- Ni, iridium on a lattice site, 1/27 substitution: DFT-LDA (remark: doubtful) net spin magnetization integrated over the cell 16.27 μB
- trigonal MoSSe (P3̄m1), sheet, 2L: PBE+D3(BJ) cleavage energy E_cl 0.53 J/m2
- (100) tetragonal Ni-Fe compound Ni₃Fe surface (I4/mmm), 3.5 Å thin film: PW91 (remark: doubtful: it includes the strain energy of another functional's geometry) specific surface energy 2.55 J/m2
- SrSi2 (P4132), Pb substituting for Si, 1 in 16: r²SCAN substitution energy 0.68 eV
- tetragonal TaNbSe₈ (tantalum niobium selenide) (P422), (100)-oriented surface, 17.7 Å thin film: SevenNet-l3i5 (machine-learned potential) specific surface energy -0.08 J/m2
- orthorhombic Mg₇ZnS₈ (magnesium zinc sulfide) (Cmmm), silver-on-magnesium substitution (site 1 of 4), 1/21 substitution: r²SCAN substitution energy 4.10 eV
- (0001) α-quartz SiO₂ surface, 9.2 Å thin film: HSE06@PBE valence band maximum below the vacuum level 9.79 eV; vs experimental value: SiO2 (amorphous): ionisation energy = 9.4 eV
- monoclinic Be-Ti compound Be₃Ti (C2/m): r2SCAN+rVV10 electronic DOS in a window of about ±0.4 eV centered on the Fermi energy 0.333 states/eV per atom, spin polarization near the Fermi level 1.79 %, largest atomic spin magnetic moment 0.758 μB
- orthorhombic TaNbO₅ (tantalum niobium oxide) (Pmm2): HSE06@PBE calculated largest energy gap near the Fermi level 3.953 eV, calculated E_LUMO − E_HOMO 3.953 eV
- SiSSe, sheet: GGA-PBE (remark: doubtful) electron affinity (EA) 5.04 eV
- CaB6 (Pm-3m), neutral B vacancy, 56-atom cell: GGA-PBE calculated E_LUMO − E_HOMO 0.000 eV
- tetragonal GeSiO₄ (I4̄), gallium-on-germanium substitution, 1/5 substitution: GGA-PBE net spin magnetization integrated over the cell 1 μB, largest atomic spin magnetic moment 0.135 μB
- (112̄0) trigonal TiSiC₂ surface (P3m1), 4.9 Å thin film: GGA-PBEsol electron affinity (EA) 3.87 eV
- (110) rock-salt ScS surface (Fm3̄m), 3.6 Å thin film: GGA-PBEsol electronic DOS in a window of about ±0.2 eV centered on the Fermi energy 1.012 states/eV per atom
- cubic diamond (C), (110)-oriented surface, slab thickness 18.9 Å, H-passivated: HSE06@PBE electron affinity (EA) 0.81 eV
- InN (indium nitride), (101̄0)-oriented surface, 12.2 Å thin film: GGA-PBE valence band maximum below the vacuum level 4.98 eV
- CoNiB (Ima2): GGA-PBEsol electronic DOS in a window of about ±0.2 eV centered on the Fermi energy 1.001 states/eV per atom, largest atomic spin magnetic moment 0.274 μB
- CaF2-type CoSi₂, aluminum-on-cobalt substitution, 1/8 substitution: r2SCAN+rVV10 electronic DOS in a window of about ±0.4 eV centered on the Fermi energy 0.233 states/eV per atom
- α-Ta₂C, phosphorus-on-carbon substitution, 1/9 substitution: GGA-PBEsol length of lattice vector a 3.132 Å, unit-cell edge length c 4.946 Å, avg. dopant–NN distance (6 neighbors) 2.339 Å, relative variation of the volume per atom 2.664 %
- Na3PS4 (I-43m): PBE0@PBE calculated bandgap 4.10 eV; vs experimental value: Na3PS4 (P-421c): band gap = 4.05 eV (powder, UV-vis diffuse reflectance)
- Pb2SSe (R-3m), (11-20) surface, 8.5 Å film: GGA-PBE electron affinity (EA) 3.29 eV
- Ge7Sn (Pmn21), neutral Ge vacancy (site 1 of 7), 32-atom cell, Ge-rich: GGA-PBEsol (remark: doubtful) defect formation energy 1.48 eV
- InBN2 (P-4m2): PET-OMAD-S (machine-learned potential) V/N 9.9 Å3/atom
- cerussite (PbCO3) (Pnma), (001) surface, 8.6 Å film: HSE06@PBE valence band maximum below the vacuum level 7.29 eV